formula & space group & case & method & remark & result & lab value \\
\hline
ordered Hf$_{0.2}$Zr$_{0.8}$O$_{2}$ & No. 166 & - & r2SCAN+D3(BJ)-ATM & - & electron band mass 0.93 m₀ & - \\
intermetallic LaSnPb$_{2}$ & No. 123 & - & DFT-PBE & doubtful & average Fermi velocity 5.104 10⁵ m/s & - \\
cadmium mercury telluride (Cd$_{2}$Hg$_{5}$Te$_{7}$) & No. 160 & - & WC & - & computed VBM–CBM gap 0.0 eV & - \\
lead zirconium platinum oxide (Pb$_{3}$ZrPtO$_{7}$) & No. 107 & - & DFT-PBEsol & - & E$_{form}$ -1.5 eV atom⁻¹ & - \\
Hf$_{3}$N$_{2}$O$_{3}$ & No. 63 & +0.75% uniaxial strain along [001] & DFT-r2SCAN & - & average volume per atom 14 Å³ per atom & - \\
wurtzite gallium(III) arsenide & - & on the lattice of AlAs & DFT (LDA) & without LO-TO splitting & ω$_{max}$(Γ) 274 1/cm & GaAs (P63mc): highest zone-centre phonon = 267 cm⁻¹ (nanostructure, Raman scattering at room temperature) \\
Zr2CN & P-3m1 & - & PW91 & - & DOS within ~0.4 eV of E$_{F}$ 0.233 states/eV per atom & - \\
ordered NiGe$_{0.5}$Si$_{0.5}$ & No. 11 & +0.8% biaxial strain in the (100) plane & RPBE & - & DOS within ~0.2 eV of E$_{F}$ 0.344 states/eV per atom; ⟨σ$_{∥}$⟩ (tension positive) 1.400 GPa & - \\